Simulation summary

NiZr4S8 in P3m1 / r2SCAN (remark: the magnetic order is undecided) / maximum atomic magnetic moment μ$_{max}$: 0.87 Bohr magnetons / magnetization: 0.00 T / absolute spin polarisation at the Fermi level: 0.0 %
VSeS in P2$_{1}$/m / r2SCAN / maximum atomic magnetic moment μ$_{max}$: 1.13 Bohr magnetons / magnetization: 0.22 T / absolute spin polarisation at the Fermi level: 61 % / lowest energy among non-FM spin configurations, referenced to FM: 7 meV per magnetic atom
Cs2FeBr6 in Fm-3m / r2SCAN+U (remark: the magnetic order is undecided) / maximum atomic magnetic moment μ$_{max}$: 3.84 Bohr magnetons / magnetization: 0.15 T / absolute spin polarisation at the Fermi level: 65 % / lowest energy among non-FM spin configurations, referenced to FM: 2 meV per magnetic atom
Li$_{2}$NiFe$_{3}$F$_{12}$ in P321 / r2SCAN+U (remark: the magnetic order is undecided) / maximum atomic magnetic moment μ$_{max}$: 4.09 Bohr magnetons / magnetization: 0.24 T / lowest energy among non-FM spin configurations, referenced to FM: -29 meV per magnetic atom
CaMgCo2O6 in C2/c / r2SCAN / maximum atomic magnetic moment μ$_{max}$: 2.77 Bohr magnetons / magnetization: 0.00 T / lowest energy among non-FM spin configurations, referenced to FM: -333 meV per magnetic atom
Li$_{2}$NiMn$_{3}$O$_{8}$ in R$\bar{3}$m / r2SCAN+U / maximum atomic magnetic moment μ$_{max}$: 2.65 Bohr magnetons / magnetization: 0.60 T / lowest energy among non-FM spin configurations, referenced to FM: -27 meV per magnetic atom [experiment: LiNi0.5Mn1.5O4 (P4332): ordered moment = 2.8 μB (for Mn, at 5 K, by neutron diffraction, on a powder); LiNi0.5Mn1.5O4 (alloy, spinel): saturation moment per atom = 0.469 μB (4.2 K)]
CmPtAl in Pnma / r2SCAN / maximum atomic magnetic moment μ$_{max}$: 6.81 Bohr magnetons / magnetization: 0.00 T / absolute spin polarisation at the Fermi level: 0.0 % / lowest energy among non-FM spin configurations, referenced to FM: -6 meV per magnetic atom
MnCo$_{4}$Ga in Cmmm / r2SCAN / maximum atomic magnetic moment μ$_{max}$: 3.40 Bohr magnetons / magnetization: 1.72 T / absolute spin polarisation at the Fermi level: 54 % / lowest energy among non-FM spin configurations, referenced to FM: 129 meV per magnetic atom